{"formula": "ScPt₅Sb", "sg": "No. 123", "case": "uniaxial strain ∥ [100]: +2.4%", "xc": "PET-OMat-S (machine-learned potential)", "volume per atom [A^3/atom]": 17.8}
{"formula": "RbBr3", "sg": "R-3m", "xc": "TM", "volume per atom [A^3/atom]": 51.2}
{"formula": "LaMnTiSi2", "sg": "I-4m2", "xc": "MACE-MPA-0 (machine-learned potential)", "volume per atom [A^3/atom]": 18.6}
{"formula": "Sc3Ni2Zn", "sg": "P4/mmm", "xc": "DFT (PBEsol)", "volume per atom [A^3/atom]": 16.1}
{"formula": "La2Pd4Al3Si", "sg": "P-4m2", "xc": "r2SCAN meta-GGA", "volume per atom [A^3/atom]": 19.4}
{"formula": "ordered Zn₀.₇₅Cd₀.₂₅Se", "sg": "No. 8", "xc": "DFT (PBEsol)", "volume per atom [A^3/atom]": 23.7}
{"formula": "BaCa₂MgSi₂O₈", "sg": "No. 164", "xc": "rigid-ion Morse (force field)", "volume per atom [A^3/atom]": 12.7, "experiment": "BaCa2MgSi2O8 (P-3): volume = 12.38 Å³/atom (diffraction)"}
{"formula": "ordered Ga₀.₆₂₅Al₀.₃₇₅P", "sg": "No. 38", "xc": "SOGGA", "volume per atom [A^3/atom]": 20.1}
{"formula": "ZrMo2O8", "sg": "C2/m", "case": "+1.6% uniaxial strain along [001]", "xc": "PET-MAD-S 1.6+D3(BJ) (machine-learned potential)", "volume per atom [A^3/atom]": 14.8, "experiment": "unstrained ZrMo2O8 (C2/c): volume = 13.00 Å³/atom (diffraction)"}
{"formula": "AgCu₂SbS₄", "sg": "No. 121", "xc": "PET-MAD-S 1.6 (machine-learned potential)", "volume per atom [A^3/atom]": 20.9}
{"formula": "ordered Ge₂.₅Si₁.₅C₃", "sg": "No. 8", "xc": "r2SCAN meta-GGA", "volume per atom [A^3/atom]": 12.8}
{"formula": "HfTi₂N₃", "sg": "No. 12", "case": "(010) biaxial strain, ε = -0.5%", "xc": "DFT-LDA", "volume per atom [A^3/atom]": 9.8}
{"formula": "FeCo₂Pb", "sg": "No. 225", "xc": "r2SCAN meta-GGA", "volume per atom [A^3/atom]": 14.0}
{"formula": "cubic TiAl₃", "case": "(001) biaxial strain, ε = -1.5%", "xc": "DFT (PBEsol)", "volume per atom [A^3/atom]": 15.1}
{"formula": "In3GaAs3Bi", "sg": "Cm", "xc": "DFT (PBEsol)", "volume per atom [A^3/atom]": 29.0}
{"formula": "CuCoAl₂", "sg": "No. 123", "xc": "DFT (PBEsol)", "volume per atom [A^3/atom]": 12.0}